When unstrained Ga2O3 (C2/m) is measured, the volume is 10.44 Å³/atom (273 K, diffraction). According to WC, β-gallium oxide (+2% uniaxial strain along [010]) has a volume of 10.8 Å³/atom.